DFT results

Compound; Space group; System; lab value; Method; Remark; Calculated bandgap [eV]
ordered CrI0.5Br2.5; -; two-dimensional crystal, biaxial in-plane strain ε = +2%; -; HSEsol; -; 2.80
Mn2PBr; P3m1; -; -; revTPSS; -; 0.00
α-quartz SiO2; P3221; -; band gap 9.0 eV (quartz, approximate); HSE06@PBE; -; 7.67
Pt3Cd3Ga2; Pmm2; [001] axis strained by +1.6%, remaining dimensions unchanged; -; PBE; -; 0.00
Mo4S3Se4Te; Pm; [010] axis strained by +1%, remaining dimensions unchanged; -; HSE06@PBE; -; 1.00
WC-type NbN; P-6m2; +2.25% biaxial strain in the (0001) plane; unstrained NbN (Fm-3m): band gap 0 eV (a metal, no gap); PBEsol; -; 0.00
ordered W0.5Mo0.5S2; -; two-dimensional crystal; -; LDA; -; 1.85
In2GaAlO6; P-6m2; uniaxial strain ∥ [0001]: +2.25%; -; GW (G0W0@PBE); -; 3.35
GeSi2O6; C222; uniaxial strain ∥ [001]: +1.5%; -; PBEsol; -; 4.28
WMoS2Se2; P-6m2; P = 2 GPa; WMoS2Se2 (alloy, P63/mmc): optical gap 1.74 eV (nanostructure, UV-Vis absorbance); GW (G0W0@LDA); doubtful; 0.92
AlTaO4; Cmmm; -; -; HSE06@PBE; -; 3.74
CaAl2HfO6; Imm2; at 12 GPa; -; mBJ; -; 5.77
SbGa2AlN4; P-42m; -; -; PBE+rVV10L; -; 0.00
LiSbO2; P4mm; uniaxial strain ∥ [110]: +1.6%; -; HSE06@PBE; doubtful: the step to a band edge, which was taken from another method's bands, may not hold here; 1.79
Ti2PtNiSi4; Pm; +1% biaxial strain in the (010) plane; -; WC; -; 0.00
MgSiO2I2; Pmm2; -; -; LDA; -; 0.00